Computed values

CuMo₂Te₂I (space group P6̄m2, no. 187) by r²SCAN → volumetric mass density 5.38 g/cc, signed distance to the hull of all other phases (positive above) 69 meV atom⁻¹, cohesive energy Ec 3.72 eV/atom, N(EF) 0.50 per eV per atom
full-Heusler Co₂TiSn by r²SCAN → net spin moment 0.50 μB per atom [measured: saturation moment per atom 0.49 μB]
ZnMn₃O₄ (space group P3m1, no. 156) by r2SCAN+U → cell volume per atom 12.9 Å³ per atom
Na₆BiAs (space group P4/nmm, no. 129) by r2SCAN+rVV10 → E_f -0.49 eV/atom
RbBaAlF6 (space group P3m1) by r2SCAN+rVV10 → E_f -3.91 eV/atom
LiBeB (space group P2₁/m, no. 11) by PBE → net spin moment 0.00 μB per atom
Li5GeP3 (space group C2/m) by r2SCAN+rVV10 → net spin moment 0.00 μB per atom
TlOF (space group Pca2₁, no. 29) by r²SCAN → cell volume per atom 13.9 Å³ per atom